DFT results

MgZn2S2Te (Imm2) was studied in r2SCAN+D3(BJ), where its computed minimum direct band gap equals 1.737 eV.

Ag5PS4Cl2 (Amm2, no. 38) (-0.8% (010) biaxial strain) was studied in HSE06@PBE, where its computed minimum direct band gap equals 2.833 eV.

KNbO3 (P4mm) was studied in DFT-HSE06, where its computed minimum direct band gap equals 3.699 eV.

Within HSE06@PBE, Mg2PCl (R3m, no. 160) (+1.2% (0001) biaxial strain) is found to have a computed minimum direct band gap of 1.035 eV.

yttrium orthoniobate (Cmmm, no. 65) (at a pressure of 3 GPa) was studied in DFT (LDA), where its computed minimum direct band gap equals 2.369 eV. Experiment gives YNbO4 (C2/c) at ambient pressure an optical gap of 4.4 eV (luminescence excitation spectrum).

Within GW (G₀W₀@PBEsol), rutile titanium(IV) oxide is found to have a computed minimum direct band gap of 3.277 eV. In experiments on it, the smallest direct gap is 3.2 eV (rutile).

Within PBE+D3(BJ), portlandite CaH2O2 is found to have a computed minimum direct band gap of 4.312 eV.

Mg2SSe (P3m1) was studied in HSE06@PBE, where its computed minimum direct band gap equals 3.678 eV.

Within HSE06@PBE, CdZnW2O8 (P2) (+3% uniaxial strain along [010]) is found to have a computed minimum direct band gap of 4.750 eV.

hexagonal YAlO3 (P63/mmc) (+1.5% biaxial strain in the (11-20) plane) was studied in PBE0@PBE, where its computed minimum direct band gap equals 6.195 eV.

lead zirconate titanate 50/50 (R3m, no. 160) was studied in DFT-HSE06, where its computed minimum direct band gap equals 4.290 eV.

hexagonal diamond elemental silicon (uniaxial strain ∥ [1-100]: +1.2%) was studied in DFT-PBE, where its computed minimum direct band gap equals 0.828 eV. In experiments on unstrained Si (Fd-3m), the smallest direct gap is 3.4 eV (300 K).

Within GW (G₀W₀@PBE), ordered Ga0.5Al0.5N (R-3m, no. 166) is found to have a computed minimum direct band gap of 4.191 eV.

Within PBE0@PBE, cubic perovskite caesium cadmium fluoride (Pm-3m, no. 221) (uniaxial strain ∥ [110]: -2%) is found to have a computed minimum direct band gap of 7.456 eV.

Al2GaInN4 (I-42m, no. 121) was studied in DFT-PBEsol, where its computed minimum direct band gap equals 1.709 eV.

ferroelectric lithium metaniobate (+1.6% (10-10) biaxial strain) was studied in DFT-r2SCAN, where its computed minimum direct band gap equals 3.782 eV. Measurements on unstrained LiNbO3 (R3c) find a smallest direct gap of 4.0 eV (single crystal, 298 K, direct transition).

SnTiBa2O6 (I4/mmm, no. 139) (lattice parameters set to Sr2TiSnO6 values) was studied in DFT-PBEsol, where its computed minimum direct band gap equals 3.355 eV.

Li2NaO3 (Amm2, no. 38) was studied in HSE06@PBE, where its computed minimum direct band gap equals 4.776 eV.

An atomically thin sheet of SnSSe was studied in HSE03, where its computed minimum direct band gap equals 2.008 eV.

Within HSE06@PBE, Ga8Se7S (P3m1) (-2.4% biaxial strain in the (0001) plane) is found to have a computed minimum direct band gap of 2.170 eV.

Within HSE06@PBE, AlGaIn2N4 (I-4, no. 82) ([100], [001] shear strain component = +1.5%) is found to have a computed minimum direct band gap of 2.016 eV.

Within HSEsol, magnesium tin nitride (R3m, no. 160) (+3% (11-20) biaxial strain) is found to have a computed minimum direct band gap of 0.359 eV. When unstrained MgSnN2 (alloy, Fm-3m) is measured, the band gap is 2.3 eV.

Within DFT-PBE, MoHfO5 (Pm, no. 6) (at a pressure of 2.5 GPa) is found to have a computed minimum direct band gap of 1.675 eV.

ZnMgGe2O6 (Cm, no. 8) was studied in HSE06@PBE, where its computed minimum direct band gap equals 2.406 eV.

Within PBE0@PBE, PbBi2SnO6 (R32) (at 7.5 GPa) is found to have a computed minimum direct band gap of 2.310 eV.

Within rSCAN, Al3GaB2N6 (P3m1, no. 156) is found to have a computed minimum direct band gap of 4.043 eV.

Within DFT-HSE06, ordered Sc0.5In0.5N (P4/mmm, no. 123) (uniaxial strain ∥ [110]: +1.2%) is found to have a computed minimum direct band gap of 1.778 eV.

Ga7As6Sb (R3m) was studied in HSE06+D4, where its computed minimum direct band gap equals 0.462 eV.

Within GW (G₀W₀@PBE), aluminium arsenide (P63mc, no. 186) (lattice parameters set to AlP values) is found to have a computed minimum direct band gap of 3.014 eV. Measurements on unstrained AlAs (zincblende, F-43m) find a smallest direct gap of 2.95 eV (300 K).

ZnBeSe2 (P3m1, no. 156) was studied in HSE06@PBE, where its computed minimum direct band gap equals 3.134 eV.

Within HSE06@PBE, bismuth(III) bromide (P6322, no. 182) (-1.5% (0001) biaxial strain) is found to have a computed minimum direct band gap of 2.922 eV.

Within B3PW91, rock-salt CaSe (Fm-3m) (+2.25% shear strain between [001] and [110]) is found to have a computed minimum direct band gap of 4.406 eV. Experiment gives unstrained CaSe (NaCl structure, Fm-3m) a smallest direct gap of 4.9 eV (2 K, at X).